Task: estimate the r²SCAN result for NaTiO$_{5}$P (C2/c).
Answer: cell volume per atom 11.2 Å^3/atom

In experiments on KBiP2Se6 (P21), the volume is 27.13 Å³/atom (diffraction).
Task: estimate the r²SCAN+rVV10 result for monoclinic KBiP₂Se₆ (Pc).
Answer: cell volume per atom 26.5 Å^3/atom

Q: What does r²SCAN+rVV10 give for CuLi$_{2}$Sb (F$\bar{4}$3m)?
A: The cell volume per atom is 15.4 Å^3/atom.

When BaB2O4 (R3c) is measured, the volume is 13.70 Å³/atom (153 K, diffraction).
Q: What does HSE06 give for β-BBO?
A: The cell volume per atom is 14.0 Å^3/atom.

Q: What does rev-vdW-DF2 give for Lu$_{2}$NBr$_{2}$ (P$\bar{3}$m1)?
A: The cell volume per atom is 20.8 Å^3/atom.

In the lab, AgInO2 (R-3m) shows a volume of 14.63 Å³/atom (diffraction).
Q: What does r²SCAN+rVV10 give for 3R-silver indium oxide?
A: The cell volume per atom is 14.6 Å^3/atom.

Task: estimate the HSE06+D3 result for Cu$_{3}$Ge$_{4}$Te$_{2}$I$_{7}$ (P3m1).
Answer: cell volume per atom 28.7 Å^3/atom

Q: What does r²SCAN give for MgFe2B2 (I4/mmm)?
A: The cell volume per atom is 10.0 Å^3/atom.